DFT results

Q: What does DFT-HSE06 give for MnAs4 (space group P-1)?
A: The volume is 18 Å³ per atom.

Q: What does SevenNet-l3i5 (machine-learned potential) give for ordered Ba0.5Ca0.5PtO3 (space group Amm2)?
A: The volume is 13 Å³ per atom.

Task: estimate the DFT-r2SCAN result for low cristobalite (silica) (+1% biaxial strain in the (110) plane).
Answer: volume 15 Å³ per atom
In the lab, unstrained SiO2 (P41212) shows a volume of 14.40 Å³/atom (338 K, diffraction).

Task: estimate the SCAN result for SnGe4C (space group P3m1).
Answer: volume 21 Å³ per atom

Task: estimate the DFT-r2SCAN result for hafnium indium carbide MAX phase (at 8 GPa).
Answer: volume 17 Å³ per atom

Q: What does PET-OMAD-S (machine-learned potential) give for CdVPd2 (space group P4/mmm)?
A: The volume is 15 Å³ per atom.

Task: estimate the DFT-PBEsol result for CaCuF6 (space group R-3).
Answer: volume 13 Å³ per atom

Task: estimate the r²SCAN+D4 result for InAl3Sb2As2 (space group Cm) (+0.8% biaxial strain in the (010) plane).
Answer: volume 27 Å³ per atom

Q: What does DFT (LDA) give for Ge3P4 (space group P-43m)?
A: The volume is 19 Å³ per atom.

Task: estimate the PET-OMat-S+D3(BJ) (machine-learned potential) result for bismuth sulfochloride (space group P3m1).
Answer: volume 28 Å³ per atom
Experimentally, BiSCl (Pnma) has a volume of 25.33 Å³/atom (diffraction).

Q: What does DFT (LDA) give for In3Ir2Mg3Rh (space group P-62m)?
A: The volume is 17 Å³ per atom.

Q: What does DFT-PBEsol give for LiNaTe (space group F-43m)?
A: The volume is 27 Å³ per atom.
As measured, LiNaTe (Pnma) has a volume of 25.07 Å³/atom (diffraction).

Q: What does PET-OMAD-S+D3(BJ) (machine-learned potential) give for Ag2GeHgSe3Te (space group Cm)?
A: The volume is 26 Å³ per atom.

Task: estimate the DFT-HSE06 result for Cu3In (space group I4/mmm).
Answer: volume 14 Å³ per atom

Task: estimate the HISS result for BaGa2O6Pb (space group R-3).
Answer: volume 15 Å³ per atom

Task: estimate the DFT-r2SCAN result for ZnHfN2 (space group I41/amd).
Answer: volume 11 Å³ per atom

Task: estimate the MS-PBEl result for Ti8Fe2ZnCd (space group I4/mmm).
Answer: volume 16 Å³ per atom

Q: What does r²SCAN+D3(BJ) give for ordered Hf2In0.5Ga0.5N (space group P-6m2)?
A: The volume is 16 Å³ per atom.

Q: What does DFT-r2SCAN give for CrNi8V (space group P4/m)?
A: The volume is 11 Å³ per atom.

Task: estimate the DFT-r2SCAN result for ordered Mg0.5Hg0.5S (space group R3m).
Answer: volume 24 Å³ per atom

Q: What does DFT (LDA) give for In4P2AsSb (space group P-4m2)?
A: The volume is 27 Å³ per atom.

Task: estimate the DFT-r2SCAN result for As7BIn6 (space group R3m).
Answer: volume 27 Å³ per atom

Task: estimate the DFT-HSE06 result for Ag2MgSiTe4 (space group I-42m) (-1% biaxial strain in the (100) plane).
Answer: volume 31 Å³ per atom

Q: What does MS2 give for ZrAl3-type InPd3 (+2% biaxial strain in the (100) plane)?
A: The volume is 16 Å³ per atom.

Q: What does HSE12s give for AuCNb2 (space group R3m)?
A: The volume is 15 Å³ per atom.

Q: What does MACE-MPA-0 (machine-learned potential) give for ordered Ba0.5Sr0.5O2 (space group Cmmm) (-0.5% biaxial strain in the (100) plane)?
A: The volume is 16 Å³ per atom.

Task: estimate the AM05 result for AgMgSrZn (space group R3m).
Answer: volume 25 Å³ per atom

Task: estimate the PET-OMAD-S (machine-learned potential) result for Zr2BiAsSe2 (space group Cm).
Answer: volume 22 Å³ per atom

Q: What does WC give for AgAl2Co4Cu (space group Cmmm)?
A: The volume is 12 Å³ per atom.

Q: What does r²SCAN+rVV10 give for NbRuIrCo (space group Pmmm)?
A: The volume is 14 Å³ per atom.

Q: What does DFT-HSE06 give for ScSn2 (space group Cmcm)?
A: The volume is 23 Å³ per atom.

Q: What does MACE-MPA-0 (machine-learned potential) give for BiHgOS (space group C2)?
A: The volume is 23 Å³ per atom.